Q: What does GGA-PBEsol give for tetragonal ordered Mg0.5Zn0.25Cd0.25O in I-4, tetragonal?
A: The static relative permittivity is 8.0.

Task: estimate the PET-OMat-S (machine-learned potential) result for tetragonal PdPtNb2 in I4/mmm, tetragonal.
Answer: K0 203 GPa

Task: estimate the r²SCAN+D3(BJ) result for tetragonal Zn4CsP2As in P4/mmm, tetragonal.
Answer: average volume per atom 21.6 Å³ per atom

Q: What does GGA-PBEsol give for rhombohedral ordered MgSe0.5Te0.5 in R-3m, rhombohedral (-0.5% strain applied along the [1-100] axis)?
A: The calculated band gap is 0.42 eV.

Q: What does rVV10 give for monoclinic PtZrHf2Se7Te in Pm, monoclinic?
A: The average volume per atom is 25.5 Å³ per atom.

Task: estimate the SevenNet-l3i5+D3(BJ) (machine-learned potential) result for triclinic ZnScRbBrCl5 in P1, triclinic.
Answer: Voigt–Reuss–Hill shear modulus 6.59 GPa, polycrystalline Young's modulus (Hill) 17.74 GPa, ω_max(Γ) of the simulation cell 304.6 1/cm, RbScZnBr6–RbScZnCl6 mixing energy (P312 endmembers as reference) -0.868 meV/atom, Poisson's ratio νH in the Hill approximation 0.345 and longitudinal sound velocity vl (polycrystalline) 3.117 km s⁻¹

Q: What does SCAN give for B8 aluminium arsenide?
A: The average volume per atom is 18.0 Å³ per atom.
In the lab, AlAs (F-43m) shows a volume of 22.67 Å³/atom (diffraction).

Task: estimate the r²SCAN result for trigonal Sn2C9Si in P3m1, trigonal.
Answer: average volume per atom 9.8 Å³ per atom